First-principles data

Compound	Symmetry	System	measured	Method	Average volume per atom [Å^3/atom]
AlN	-	biaxially strained by -1.6% in the (10-10) plane	unstrained AlN (P63mc): volume = 10.43 Å³/atom (diffraction)	MEAM (force field)	10
B2 MgLa	#221	biaxially strained by -1% in the (001) plane	unstrained MgLa (Pm-3m): volume = 31.17 Å³/atom (diffraction)	r2SCAN+D3(BJ)-ATM	31
tetragonal CsKF₂	#123	-	-	DFT (LDA)	22
In2Ga2Sb3F3	R3	-	-	PET-MAD-S 1.6 (machine-learned potential)	23